First-principles data

| Crystal | Symmetry | Theory | Result | measured |
|---|---|---|---|---|
| Rh4CuAl3 intermetallic | I4/mmm | r2SCAN | total magnetic moment per atom 0.00 Bohr magnetons per atom | - |
| K2NiO2 | I4/mmm | r2SCAN | formation energy from the elements -1.34 eV atom⁻¹ | - |
| CaH2B2O5 | I-42m | r2SCAN | formation energy from the elements -2.26 eV atom⁻¹ | - |
| yttrium nickel oxide YNiO3 | R-3 | r2SCAN+U | total magnetic moment per atom 0.20 Bohr magnetons per atom | - |
| lithium zinc phosphide LiZnP | P63mc | r2SCAN+rVV10 | total magnetic moment per atom 0.00 Bohr magnetons per atom | - |
| Lu2TeI2 | P-3m1 | r2SCAN+rVV10 | total magnetic moment per atom 0.00 Bohr magnetons per atom | - |
| indium tin iodide InSnI3 | Cmcm | r2SCAN | formation energy from the elements -0.53 eV atom⁻¹ | - |
| nickel silicide Ni2Si | I4/mcm | r2SCAN | mean atomic volume 11.1 Å³ per atom | Ni2Si (P63/mmc): volume = 10.22 Å³/atom (diffraction) |
| cesium cadmium oxide Cs2CdO2 | Pbcn | r2SCAN+rVV10 | shear modulus 11 GPa; modulus of elasticity 30 GPa | - |
| CsKSi2 | C2/c | HSE06 | calculated E_g (direct) 2.01 eV | - |
| orthorhombic CsAgCl2 | - | r2SCAN | calculated density 4.30 g/cm³; E_compound − E_competing phases -4 meV/atom; cohesive energy per atom 2.99 eV atom⁻¹ | - |
| monoclinic NiP2 | - | r2SCANh | calculated E_g (direct) 1.19 eV; calculated density 4.57 g/cm³ | band gap = 0.5 eV (monoclinic, polycrystal, thermal gap, extrapolated to 0 K, resistivity versus temperature), density = 4.62 g/cm³ |
| ScVO4 | P6422 | PBE | formation energy from the elements -2.84 eV atom⁻¹ | - |
| PbCO3 | P213 | DD-RSH-CAM with spin-orbit coupling | calculated energy by which the lowest direct gap exceeds the band gap with the DD-RSH-CAM functional 0.07 eV | - |
| MoGa4 intermetallic | Im-3m | r2SCAN | mean atomic volume 19.9 Å³ per atom | - |
| anticotunnite Mg2Si | - | LAK | total magnetic moment per atom 0.00 Bohr magnetons per atom | - |